Hf3NiSi4 (space group Pm) was studied in MS2, where its theoretical VBM–CBM gap equals 0.00 eV.

Within HSE06@PBE, a neutral Ga-on-Al antisite (site 1 of 5) in GaAl5P6 (space group Cm) (36-atom cell) is found to have a theoretical widest gap in the density of states around E$_{F}$ of 2.663 eV and a theoretical gap between the highest occupied and lowest unoccupied levels of 2.663 eV.

Within r2SCAN, Na$_{4}$CrSO$_{8}$ (space group No. 38) is found to have a hole effective mass m$_{h}$* harmonically averaged over directions of 3.821 mₑ.

Nb substituting for Sn (site 1 of 2) in a sheet of TaSn3Se8 (1 in 6) was studied in PBEsol, where its work function equals 5.39 eV.

Within LDA, oxygen substituting for carbon (O$_\text{C}$) (next to 5 Ta) in Ta$_{3}$NbC$_{4}$ (tantalum niobium carbide) (space group No. 187) (1 in every 16 substituted) (remark: doubtful: it includes the strain energy of another functional's geometry) is found to have a substitution energy of -2.41 eV.

Within PBE, WMoO$_{6}$ (tungsten molybdenum oxide) (space group No. 31) is found to have an average electron effective mass of 0.76 mₑ.

Within PBE, the (100) face of Ag-Cu-Al compound Ag$_{2}$CuAl (space group No. 119) (film thickness 5.7 Å) (remark: doubtful: it includes the strain energy of another functional's geometry) is found to have a surface formation energy of 1.07 J m-2.

Within PBE, the (110) surface of NiCuAl2 (space group P4/mmm) (6.2 Å film) is found to have a surface formation energy of 1.28 J m-2.

Within HSE06, the (11$\bar{2}$0) face of InScO$_{3}$ (indium scandium oxide) (space group No. 161) (film thickness 8.2 Å) is found to have an ionisation energy of 7.49 eV.

The (11$\bar{2}$0) face of In$_{3}$Ga$_{2}$As$_{3}$Sb$_{2}$ (space group No. 160) (film thickness 6.5 Å) was studied in r2SCAN, where its electron affinity χ equals 4.48 eV.

Within PBEsol, the (100) face of Ti$_{2}$CoAuGe$_{2}$ (titanium cobalt gold germanide) (space group No. 31) (film thickness 7.6 Å) is found to have a mean distance to the closest neighbouring atom of 2.421 Å, a film thickness t from the outermost nuclear positions of 6.849 Å and a minimum interatomic distance of 2.312 Å.

A neutral N vacancy in HfZrN2 (space group P-6m2) (36-atom cell, from the pure elements) was studied in PBE (remark: doubtful: it includes the strain energy of another functional's geometry), where its E$_{form}$ equals 3.37 eV.

Within LDA, a neutral As vacancy in zinc-blende GaAs (space group F-43m) (54-atom cell, As-rich) (remark: doubtful: it includes the strain energy of another functional's geometry) is found to have an E$_{form}$ of 3.30 eV.

Lead substituting for aluminum (Pb$_\text{Al}$) (site 2 of 2) in Zn$_{3}$Al$_{2}$SnO$_{8}$ (zinc aluminum tin oxide) (space group No. 8) (1 in every 4 substituted) was studied in r2SCAN+SOC (remark: doubtful: it includes the strain energy of another functional's geometry), where its substitution energy equals 7.72 eV.

The (110) face of ZrSiO$_{4}$ (space group No. 216) (film thickness 8.8 Å) was studied in PBEsol, where its electron affinity χ equals 4.79 eV.

Within PBEsol, cadmium substituting for indium (Cd$_\text{In}$) (site 2 of 2) in In$_{2}$GaSb$_{3}$ (indium gallium antimonide) (space group No. 156) (1 in every 8 substituted) is found to have a density of electronic states g(E) within roughly 0.4 eV on either side of the Fermi level of 0.186 states/eV per atom.

SrPbTi$_{2}$O$_{6}$ (strontium lead titanium oxide) (space group No. 225) was studied in SevenNet-0 (machine-learned potential), where its average volume per atom equals 12.4 Å³/atom.

Mo3ReS5Se3 (space group #6) was studied in LDA, where its theoretical VBM–CBM gap equals 0.00 eV.

Within PBEsol, CsCl-type TiRu (remark: doubtful: it includes the strain energy of another functional's geometry) is found to have a formation energy of -0.74 eV per atom. In the lab, it shows a formation enthalpy of -154 kJ/mol (calorimetry).

Within PBEsol, the (11-20) surface of α-GeTe (space group R3m) (12.5 Å film) is found to have an ionisation energy of 4.68 eV.

Within PBEsol, Hf$_{2}$CH (space group No. 166) is found to have a theoretical VBM–CBM gap of 0.00 eV.

Sn$_{3}$PtS$_{8}$ (tin platinum sulfide) (space group No. 166) was studied in PBE, where its theoretical VBM–CBM gap equals 0.95 eV.

Within PBE, a neutral N vacancy (next to 6 Nb) in TaNb2N3 (space group P-6m2) (24-atom cell, from the pure elements) (remark: doubtful: it includes the strain energy of another functional's geometry) is found to have an E$_{form}$ of 4.78 eV.

Within WC, the (110) surface of MoGeSi (space group I4mm) (9.3 Å film) is found to have a density of electronic states g(E) within roughly 0.2 eV on either side of the Fermi level of 0.586 states/eV per atom.